Relaxed structures from a DFT study of Cr on Mg's site in MgO (Fm-3m)

They can include metastable forms and reference structures, such as a clean host or a free molecule. Learned potentials proposed many of the starting structures, and made any amorphous part.

A periodic cell (CrMg38O39, net moment 4 μB), relaxed in DD-RSH-CAM:
78
Lattice="-6.306 4.204 6.306 -6.306 -6.306 4.204 6.306 4.204 6.306" pbc="T T T"
O -2.105 -2.098 2.092
Mg -2.13 -0.001 2.088
O 0.001 -0.002 2.093
Mg -4.175 -4.214 4.2
O -4.2 -2.107 4.2
Mg -2.099 -2.098 4.198
Mg -4.203 0 4.205
O -2.101 -0.003 4.195
Mg 0.001 -0.003 4.199
O -4.199 2.105 4.206
Mg -2.094 2.096 4.196
O 0.001 2.093 4.191
Mg 2.096 2.096 4.196
Mg -6.304 -4.204 6.3
O -4.198 -4.211 6.295
O -6.305 -2.106 6.292
Mg -4.203 -2.105 6.297
O -2.101 -2.103 6.306
Mg -6.305 -0.003 6.3
O -4.201 0.001 6.301
Mg -2.1 -0.007 6.304
O 0.001 -0.012 6.305
O -6.305 2.096 6.302
Mg -4.175 2.108 6.302
O -2.079 2.084 6.303
Mg 0.001 2.088 6.301
O 2.08 2.084 6.303
O -8.386 -2.105 8.388
Mg -6.305 -2.103 8.391
O -4.225 -2.105 8.388
Mg -2.13 -2.105 8.414
Mg -8.4 0.001 8.399
O -6.305 0.006 8.397
Mg -4.209 0.001 8.4
O -2.104 -0.007 8.409
Mg 0.002 -0.002 8.404
Mg -6.305 2.1 8.403
O -4.199 2.106 8.398
Mg -2.094 2.098 8.408
O 0.001 2.092 8.41
Mg 2.096 2.098 8.408
Mg -4.175 4.203 8.393
O -2.079 4.203 8.419
Mg 0.001 4.201 8.416
O 2.081 4.203 8.42
O -10.368 -2.104 10.505
Mg -8.367 -2.104 10.506
O -6.305 -2.104 10.506
Mg -4.242 -2.104 10.506
O -2.241 -2.104 10.506
O -8.385 0.014 10.504
Mg -6.306 0.01 10.506
O -4.226 0.014 10.504
Mg -2.13 -0.01 10.505
O 0 0.002 10.505
O -6.304 2.11 10.502
Mg -4.204 2.106 10.504
O -2.103 2.097 10.507
Mg 0.002 2.101 10.507
O -4.203 4.201 10.501
Mg -2.101 4.204 10.511
O 0.001 4.205 10.515
O -2.105 6.309 10.512
Mg 0.001 6.303 10.508
Mg -8.399 0.003 12.611
O -6.305 0.005 12.616
Mg -4.21 0.002 12.611
O -2.105 -0.007 12.601
Mg -6.305 2.101 12.608
O -4.203 2.101 12.612
Mg -2.101 2.099 12.603
Mg -4.205 4.197 12.609
O -2.103 4.205 12.607
Mg -2.13 6.312 12.607
O -6.305 2.1 14.714
Mg -4.175 2.099 14.72
O -4.199 4.197 14.715
Cr -6.305 2.1 16.812

A periodic cell (CrMg38O39, charge -1, net moment 5 μB), relaxed in DD-RSH-CAM:
78
Lattice="-6.306 4.204 6.306 -6.306 -6.306 4.204 6.306 4.204 6.306" pbc="T T T"
O -2.102 -2.101 2.094
Mg -2.093 0 2.087
O 0.001 -0.001 2.256
Mg -4.212 -4.219 4.198
O -4.189 -2.093 4.195
Mg -2.103 -2.099 4.196
Mg -4.202 0.001 4.205
O -2.116 0.003 4.213
Mg 0.001 0.003 4.23
O -4.203 2.103 4.201
Mg -2.098 2.1 4.204
O 0.001 2.115 4.213
Mg 2.099 2.1 4.204
Mg -6.304 -4.22 6.288
O -4.202 -4.209 6.3
O -6.305 -2.094 6.309
Mg -4.202 -2.107 6.296
O -2.116 -2.109 6.288
Mg -6.305 -0.027 6.307
O -4.189 -0.013 6.306
Mg -2.104 -0.006 6.305
O 0.001 0.006 6.293
O -6.305 1.947 6.303
Mg -4.212 2.113 6.303
O -2.086 2.085 6.305
Mg 0.001 2.093 6.306
O 2.089 2.085 6.305
O -8.392 -2.108 8.388
Mg -6.305 -2.108 8.397
O -4.218 -2.108 8.387
Mg -2.092 -2.106 8.414
Mg -8.402 -0.006 8.403
O -6.305 -0.013 8.42
Mg -4.207 -0.006 8.403
O -2.101 -0.005 8.407
Mg 0.002 -0.017 8.416
Mg -6.306 2.115 8.391
O -4.203 2.103 8.4
Mg -2.097 2.104 8.404
O 0 2.112 8.388
Mg 2.098 2.104 8.404
Mg -4.211 4.204 8.393
O -2.086 4.207 8.42
Mg 0.001 4.206 8.41
O 2.088 4.207 8.419
O -10.347 -2.104 10.506
Mg -8.374 -2.104 10.506
O -6.305 -2.104 10.506
Mg -4.236 -2.104 10.506
O -2.262 -2.104 10.506
O -8.393 0.013 10.502
Mg -6.306 0.006 10.501
O -4.218 0.013 10.502
Mg -2.093 -0.015 10.504
O 0.001 0.151 10.504
O -6.304 2.092 10.514
Mg -4.199 2.105 10.502
O -2.114 2.111 10.501
Mg 0.002 2.125 10.5
O -4.188 4.207 10.519
Mg -2.103 4.205 10.511
O 0.001 4.192 10.498
O -2.101 6.307 10.508
Mg 0.001 6.318 10.519
Mg -8.403 -0.001 12.604
O -6.305 -0.017 12.594
Mg -4.206 -0.001 12.603
O -2.101 -0.005 12.606
Mg -6.305 2.095 12.578
O -4.188 2.095 12.594
Mg -2.103 2.097 12.602
Mg -4.2 4.197 12.611
O -2.115 4.191 12.613
Mg -2.092 6.317 12.609
O -6.305 2.099 14.551
Mg -4.211 2.098 14.72
O -4.202 4.199 14.713
Cr -6.305 2.1 16.812

A periodic cell (CrMg38O39, charge -2), relaxed in DD-RSH-CAM:
78
Lattice="-6.306 4.204 6.306 -6.306 -6.306 4.204 6.306 4.204 6.306" pbc="T T T"
Mg -2.041 -0.005 2.041
O -2.105 -2.108 2.095
O 0.006 -0.019 2.279
Mg -4.258 -4.269 4.194
O -4.188 -2.09 4.193
Mg -2.105 -2.104 4.188
Mg -4.194 0.006 4.203
O -2.11 -0.001 4.217
Mg 0.006 0.001 4.228
O -4.196 2.099 4.192
Mg -2.094 2.095 4.203
O 0.006 2.11 4.218
Mg 2.106 2.095 4.201
Mg -6.302 -4.274 6.235
O -4.198 -4.21 6.299
O -6.3 -2.097 6.304
Mg -4.194 -2.117 6.293
O -2.11 -2.113 6.281
Mg -6.299 -0.034 6.305
O -4.185 -0.021 6.303
Mg -2.104 -0.01 6.311
O 0.006 0.005 6.288
O -6.292 1.915 6.317
O -2.077 2.081 6.306
Mg 0.006 2.084 6.313
O 2.09 2.083 6.305
Mg -4.249 2.151 6.302
Cr -6.301 4.2 6.3
O -4.016 4.192 6.3
Mg -2.064 4.199 6.298
O 0.006 4.199 6.3
Mg 2.076 4.199 6.301
Mg -4.254 4.197 8.347
O -8.382 -2.112 8.384
Mg -6.299 -2.121 8.385
O -4.217 -2.112 8.386
Mg -8.399 -0.009 8.4
O -6.297 -0.025 8.418
Mg -4.196 -0.008 8.398
O -2.103 -0.004 8.4
Mg -6.3 2.149 8.353
O -4.192 2.094 8.402
Mg -2.098 2.098 8.405
O 0.002 2.117 8.385
Mg 2.104 2.099 8.404
O -2.078 4.202 8.417
Mg 0.004 4.212 8.419
O 2.087 4.203 8.419
Mg -2.041 -2.106 8.457
Mg 0.005 -0.057 8.451
O -2.278 -2.101 10.503
Mg -2.045 -0.06 10.501
O -8.385 0.008 10.499
Mg -6.3 0.007 10.491
O -4.217 0.01 10.498
O -0.003 0.176 10.486
O -6.301 2.086 10.517
Mg -4.191 2.101 10.493
O -2.11 2.112 10.501
Mg 0.004 2.124 10.498
O -4.184 4.204 10.523
Mg -2.1 4.207 10.51
O 0.006 4.188 10.5
O -2.097 6.301 10.505
Mg 0.007 6.364 10.568
Mg -8.401 -0.005 12.603
O -6.301 -0.019 12.587
Mg -4.201 -0.005 12.601
O -2.098 -0.008 12.611
Mg -6.3 2.09 12.576
O -4.184 2.091 12.587
Mg -2.1 2.085 12.601
Mg -4.189 4.195 12.616
O -2.106 4.181 12.61
Mg -2.037 6.36 12.61
O -6.3 2.109 14.526
O -4.189 4.199 14.709
Mg -4.253 2.096 14.762

A periodic cell (CrMg38O39, charge -2, net moment 6 μB), relaxed in DD-RSH-CAM:
78
Lattice="-6.306 4.204 6.306 -6.306 -6.306 4.204 6.306 4.204 6.306" pbc="T T T"
O -2.098 -2.107 2.095
Mg -2.085 -0.003 2.083
O 0.006 -0.005 2.261
Mg -4.21 -4.222 4.195
O -4.183 -2.093 4.192
Mg -2.1 -2.102 4.194
Mg -4.195 -0.002 4.203
O -2.11 0 4.212
Mg 0.006 0.001 4.229
O -4.197 2.098 4.199
Mg -2.093 2.096 4.203
O 0.006 2.114 4.214
Mg 2.104 2.096 4.203
Mg -6.3 -4.224 6.284
O -4.197 -4.211 6.299
O -6.3 -2.097 6.309
Mg -4.194 -2.111 6.295
O -2.11 -2.113 6.285
Mg -6.301 -0.038 6.306
O -4.184 -0.02 6.305
Mg -2.1 -0.01 6.303
O 0.005 0.003 6.29
O -6.3 1.928 6.302
Mg -4.21 2.11 6.302
O -2.079 2.081 6.304
Mg 0.006 2.088 6.306
O 2.091 2.081 6.304
Cr -6.3 4.199 6.3
O -4.032 4.198 6.3
Mg -2.064 4.199 6.3
O 0.006 4.199 6.3
Mg 2.075 4.198 6.3
O 4.043 4.199 6.3
O -8.386 -2.112 8.386
Mg -6.3 -2.113 8.394
O -4.215 -2.112 8.387
Mg -2.085 -2.11 8.415
Mg -8.398 -0.011 8.401
O -6.299 -0.022 8.419
Mg -4.201 -0.011 8.401
O -2.097 -0.006 8.403
Mg 0.006 -0.021 8.417
Mg -6.301 2.112 8.387
O -4.197 2.097 8.401
Mg -2.094 2.102 8.403
O 0.005 2.113 8.384
Mg 2.104 2.102 8.402
Mg -4.209 4.201 8.389
O -2.08 4.203 8.417
Mg 0.006 4.204 8.41
O 2.091 4.203 8.417
O -8.386 0.01 10.499
Mg -6.301 0.003 10.497
O -4.215 0.01 10.499
Mg -2.085 -0.019 10.501
O 0.005 0.163 10.502
O -6.3 2.087 10.514
Mg -4.194 2.101 10.5
O -2.111 2.111 10.498
Mg 0.006 2.129 10.498
O -4.184 4.204 10.518
Mg -2.1 4.202 10.509
O 0.006 4.188 10.495
O -2.098 6.302 10.505
Mg 0.006 6.314 10.519
Mg -8.398 -0.005 12.601
O -6.3 -0.023 12.59
Mg -4.202 -0.005 12.601
O -2.097 -0.007 12.605
Mg -6.3 2.09 12.575
O -4.184 2.091 12.592
Mg -2.1 2.093 12.601
Mg -4.195 4.193 12.609
O -2.111 4.184 12.611
Mg -2.085 6.313 12.609
O -6.3 2.096 14.543
Mg -4.209 2.094 14.721
O -4.196 4.198 14.709

A periodic cell (CrMg38O39, charge -2, net moment 4 μB), relaxed in DD-RSH-CAM:
78
Lattice="-6.306 4.204 6.306 -6.306 -6.306 4.204 6.306 4.204 6.306" pbc="T T T"
O -2.102 -2.101 2.095
Mg -2.091 0 2.086
O 0.001 -0.001 2.258
Mg -4.213 -4.22 4.197
O -4.19 -2.091 4.195
Mg -2.104 -2.1 4.196
Mg -4.202 0.002 4.205
O -2.116 0.003 4.214
Mg 0.001 0.004 4.229
O -4.202 2.104 4.202
Mg -2.097 2.1 4.203
O 0.001 2.115 4.212
Mg 2.1 2.1 4.203
Mg -6.305 -4.221 6.287
O -4.202 -4.209 6.299
O -6.305 -2.095 6.309
Mg -4.202 -2.108 6.297
O -2.116 -2.108 6.288
Mg -6.305 -0.028 6.307
O -4.19 -0.015 6.306
Mg -2.104 -0.006 6.305
O 0.001 0.006 6.291
O -6.305 1.944 6.304
Mg -4.212 2.114 6.304
O -2.086 2.085 6.305
Mg 0.001 2.092 6.305
O 2.088 2.085 6.305
O -8.392 -2.107 8.388
Mg -6.305 -2.109 8.396
O -4.218 -2.107 8.388
Mg -2.092 -2.106 8.415
Mg -8.403 -0.005 8.403
O -6.305 -0.014 8.419
Mg -4.207 -0.005 8.403
O -2.102 -0.005 8.406
Mg 0.001 -0.019 8.415
Mg -6.305 2.117 8.392
O -4.202 2.103 8.401
Mg -2.097 2.103 8.404
O 0.001 2.112 8.388
Mg 2.099 2.103 8.404
Mg -4.212 4.204 8.392
O -2.086 4.205 8.419
Mg 0.001 4.207 8.411
O 2.088 4.205 8.419
O -10.344 -2.104 10.505
Mg -8.373 -2.104 10.506
O -6.305 -2.104 10.506
Mg -4.237 -2.104 10.506
O -2.266 -2.104 10.506
O -8.392 0.013 10.502
Mg -6.305 0.006 10.502
O -4.218 0.013 10.502
Mg -2.092 -0.016 10.503
O 0.001 0.154 10.503
O -6.305 2.092 10.516
Mg -4.199 2.104 10.502
O -2.114 2.113 10.501
Mg 0.001 2.127 10.5
O -4.188 4.207 10.52
Mg -2.102 4.207 10.511
O 0.001 4.193 10.498
O -2.101 6.308 10.508
Mg 0.001 6.319 10.52
Mg -8.403 -0.002 12.604
O -6.305 -0.017 12.596
Mg -4.206 -0.002 12.604
O -2.102 -0.005 12.605
Mg -6.305 2.095 12.578
O -4.188 2.096 12.594
Mg -2.102 2.096 12.603
Mg -4.2 4.198 12.611
O -2.114 4.189 12.612
Mg -2.091 6.318 12.61
O -6.305 2.099 14.549
Mg -4.212 2.098 14.721
O -4.202 4.199 14.712
Cr -6.305 2.1 16.812
